DFT results

* trigonal InAgCu2 (P-3m1, #164): LDA atomic volume 15.1 Å³/atom
* ZnCdCu4Si2Se8 (Pm): PET-OMat-S+D3(BJ) (machine-learned potential) atomic volume 21.5 Å³/atom
* CeRu4P12 (Im-3): GGA-PBE atomic volume 15.7 Å³/atom
* Al5P2As3 (R3m), +0.5% biaxial strain in the (0001) plane: GFN1-xTB (tight binding) atomic volume 21.6 Å³/atom
* HgSiSb2 (R3m), at 4.5 GPa: GGA-PBE atomic volume 29.5 Å³/atom
* monoclinic MgHg2CoO4 (Cm, #8): GGA-PBEsol atomic volume 13.9 Å³/atom
* α-CsPbI3: r²SCAN atomic volume 51.2 Å³/atom [experiment: CsPbI3 (Pnma): volume = 44.39 Å³/atom (293 K, diffraction)]
* L11 CoPt: MEAM (force field) atomic volume 13.6 Å³/atom [experiment: CoPt (P4/mmm): volume = 13.34 Å³/atom (diffraction)]
* GaAlAsSb (P3m1): PET-MAD-S 1.6 (machine-learned potential) atomic volume 26.1 Å³/atom
* LiNbO3-type MnSnO3, under biaxial strain of -3% in the (0001) plane: rigid-ion Morse (force field) atomic volume 11.4 Å³/atom [experiment: unstrained MnSnO3 (R-3): volume = 12.02 Å³/atom (diffraction)]
* Ru (Im-3m): optB88-vdW atomic volume 14.4 Å³/atom [experiment: Ru (P63/mmc): volume = 13.55 Å³/atom (diffraction)]
* monoclinic W4Se5Te3 (Cm, #8), ε_[001] = +1.5%, uniaxial: PBE+D3(BJ) atomic volume 21.8 Å³/atom
* LiScS2 (P3m1), +1.5% biaxial strain in the (0001) plane: PBE+D3(BJ) atomic volume 20.6 Å³/atom
* trigonal In3Ga3Al2P8 (P3m1, #156): GGA-PBE atomic volume 22.9 Å³/atom
* GeBi3GaTe7 (P3m1): rev-vdW-DF2 atomic volume 31.7 Å³/atom
* rock-salt CdS (Fm-3m, #225): MACE-MPA-0 (machine-learned potential) atomic volume 20.9 Å³/atom [experiment: CdS (F-43m): volume = 24.81 Å³/atom (diffraction)]
* cubic CeSn3 (Pm-3m, #221): r²SCAN atomic volume 25.8 Å³/atom [experiment: volume = 26.14 Å³/atom (diffraction)]
* tetragonal Na4RuO4 (I4/m, #87): GGA-PBE atomic volume 13.7 Å³/atom
* orthorhombic Mg7SiN6 (Ibam, #72): GGA-PBE atomic volume 11.6 Å³/atom
* rhombohedral Ga8P5N2Sb (R3m, #160): PET-OMAD-S (machine-learned potential) atomic volume 18.7 Å³/atom
* Hf2Zr2C3N (R-3m), +0.5% biaxial strain in the (0001) plane: PET-OMat-S (machine-learned potential) atomic volume 12.7 Å³/atom
* Pt3SSe5 (P3m1), +2% biaxial strain in the (0001) plane: rev-vdW-DF2 atomic volume 20.3 Å³/atom
* hexagonal In2GaAlS6 (P-6m2, #187): r²SCAN atomic volume 20.9 Å³/atom
* orthorhombic TaNbRu5Co (Immm, #71), ε_[100] = +1.5%, uniaxial: MACE-MPA-0 (machine-learned potential) atomic volume 14.6 Å³/atom